compound & space group & system & method & formation energy from the elements [eV/atom] & experimental value \\
\hline
TaSb & Pnma, #62 & - & r²SCAN & -0.11 & - \\
W$_{9}$Si$_{34}$ & C2/m, #12 & spin-restricted & r²SCAN & 0.07 & - \\
RuY$_{3}$Sb$_{4}$ & P6$_{3}$/mmc, #194 & - & r2SCAN+rVV10 & -1.03 & - \\
Ga$_{3}$Te$_{2}$ & R3m, #160 & - & r2SCAN+rVV10 & -0.10 & - \\
BiCuInSe4 & R-3m & - & r2SCAN+rVV10 & -0.44 & - \\
ZrOsTe & F-43m & - & r²SCAN & -0.55 & - \\
Sc$_{3}$Ge$_{2}$ & I4/mcm, #140 & - & r²SCAN & -0.87 & - \\
orthorhombic MnP & Pnma, #62 & - & r²SCAN & -0.56 & formation enthalpy -113 kJ/mol \\
MoYSe$_{3}$ & C2/m, #12 & - & r²SCAN & -1.34 & - \\
SnCl2 & Fm-3m & - & r²SCAN & -1.07 & SnCl2 (Pnma): formation enthalpy -325.1 kJ/mol (298 K, tabulated standard enthalpy of formation) \\
Fe$_{2}$Zn$_{11}$O$_{14}$ & R3m, #160 & - & r2SCAN+U & -1.68 & - \\
AlGaTi$_{6}$ & Fm$\bar{3}$m, #225 & - & r²SCAN & -0.30 & - \\